Calculated properties

K4Li3AgTi2S8 (P1) by HSE06 (remark: doubtful: it includes the strain energy of another functional's geometry) → energy of mixing from K2Ag2TiS4 and K2Li2TiS4 in the P1 structure 2.320 meV/atom
CoAuCuSn3 (P-3m1), (10-10) facet, 3.5 Å thin film by PBEsol+DMFT → largest lasting moment of a d shell in the paramagnet 1.138 μB, largest instantaneous moment of a d shell 1.563 μB, mass enhancement of the quasiparticles 3.511
CaYIr, (110) surface slab, ~7 Å thick, outermost Ca replaced by La by vdW-DF2 → work function 2.63 eV
SnTe2 (P-3m1), neutral Sn antisite on the Te site, supercell of 27 atoms by MS2 → density of states within about 0.4 eV of the Fermi level 0.556 states/eV per atom
IrPdGe2 (Pmn21), (100) surface, 7.3 Å film by OFR2 → work function 4.61 eV
Cd2SSe (I-42d), (110) surface, 8.4 Å film by r²SCAN+D4 → electron affinity 4.18 eV
Sc3Zr3FeBi2 (P-62m), W-for-Zr substitution, 11.1% W doping by r2SCAN (remark: doubtful: the cells may differ in a second way, such as a distortion that only some of them made, so their differences needn't come from the stated change) → mean distance from the doped site to its 2 nearest neighbours 2.322 Å
CoSn2 (I4/mcm), Zn-for-Co substitution, 1 of 8 replaced by HSE06 → substitution energy 0.16 eV
LaPt4Au8 (I4/mmm), Ag substituting for Pt, 25% Ag by LDA (VWN)+SOC → density of states within about 0.4 eV of the Fermi level 0.368 states/eV per atom
RbLiRhF6 (P312) by PBEsol → elastic constant C44 13.32 GPa, largest spin moment on one atom 0.589 μB, Poisson's ratio (Hill average) 0.316, longitudinal speed of sound in a polycrystal 3.452 km/s, transverse speed of sound in a polycrystal 1.790 km/s, elastic Debye temperature 235.5 K
PdMnNi3 (Imm2) by PBEsol → density of states within about 0.4 eV of the Fermi level 1.379 states/eV per atom, spin polarisation near the Fermi level -13.76 %, largest spin moment on one atom 3.210 μB
MoRu6Al5 (Immm), (001) surface, 12.7 Å film by HSE06 → work function 4.75 eV
Zr5Ag (P4/mmm) by MEAM (force field) → lowest optical phonon at the zone centre (negative if imaginary) 70.16 cm⁻¹
Zr2TiNbN4 (P-6m2) by HISS → density of states within about 0.4 eV of the Fermi level 0.295 states/eV per atom
YMnGeO5 (P-1) by SOGGA11 → largest spin moment on one atom 3.519 μB
Sc6Sn2O, (0001) surface slab, approximately 10 Å thick, indexed in the ordered unit cell, with Y on the outermost Sc sites by optB88-vdW → density of states within about 0.2 eV of the Fermi level 1.296 states/eV per atom
Ca2CoPtN (P4/mmm), neutral N vacancy, 30-atom cell, from the pure elements by MACE-MPA-0 (machine-learned potential) → formation energy 3.00 eV
KRhTe2 (P-3m1), (10-10) facet, 10.6 Å thin film by TM (remark: doubtful: it includes the strain energy of another functional's geometry) → surface energy 0.54 J/m²
FeIr2Ni8 (C2/m) by r2SCAN → density of states within about 0.4 eV of the Fermi level 0.942 states/eV per atom, spin polarisation near the Fermi level -49.30 %, largest spin moment on one atom 3.226 μB
ordered Ba0.5Sr1.5Au2Sn (C2) by LDA (remark: doubtful: it includes the strain energy of another functional's geometry) → formation energy -0.75 eV per atom
YZnSbO (P4/nmm), neutral Y vacancy, 32-atom cell by N12 → computed widest gap near the Fermi level 0.431 eV, computed gap between filled and empty levels 0.000 eV
NaCu2H2Se2O10 (C2/m), neutral O vacancy defect (site 1 of 4), supercell of 34 atoms by r2SCAN (remark: doubtful) → net spin moment of the cell 1.996 μB
BeCd3S4 (I-42m), Br-for-S substitution, 5% Br doping by HSE06 → computed widest gap near the Fermi level 2.541 eV, computed gap between filled and empty levels 0.000 eV
CuIn4AlSe8 (P-42m) by PET-MAD-S 1.6 (machine-learned potential) → shear modulus (Hill average) 18.97 GPa, Young's modulus (Hill average) 47.83 GPa, elastic constant C11 49.92 GPa, elastic constant C12 25.79 GPa, elastic constant C13 25.84 GPa, elastic constant C33 45.27 GPa
AgAlSTe (I212121) by PBEsol (remark: doubtful) → mean electronic relative permittivity 7.710, long-wavelength refractive index (mean over directions) 2.777
PtNi2Cu3 (P3m1), (11-20) facet, 5.2 Å thin film by HISS (remark: doubtful: it includes the strain energy of another functional's geometry) → surface energy 1.45 J/m²
InGa2AlSb4 (P-4m2), neutral In-on-Al antisite, 32-atom cell by HSE06 → computed widest gap near the Fermi level 0.741 eV, computed gap between filled and empty levels 0.741 eV
NbCo2Te3 (P21/m), 2D sheet, 1L nanosheet by rVV10 → cleavage energy 0.48 J/m²
tausonite (SrTiO3) by MACE-MPA-0+D3(BJ) (machine-learned potential) → bulk modulus 180 GPa [experiment: bulk modulus 168.6 GPa (pulse-echo ultrasonics at ambient conditions)]
NaAgCdSe2 (P3m1) by OFR2 (remark: doubtful: it includes the strain energy of another functional's geometry) → formation energy -0.65 eV per atom
Ru2PtNiAl4 (R-3m), (11-20) surface, 10.5 Å film by rev-vdW-DF2 (remark: doubtful) → density of states within about 0.2 eV of the Fermi level 0.378 states/eV per atom
TlNO2 (P3121), (10-10) surface, 15.9 Å film by HSE06 (remark: doubtful: the cells may differ in a second way, such as a distortion that only some of them made, so their differences needn't come from the stated change) → ionization potential 6.04 eV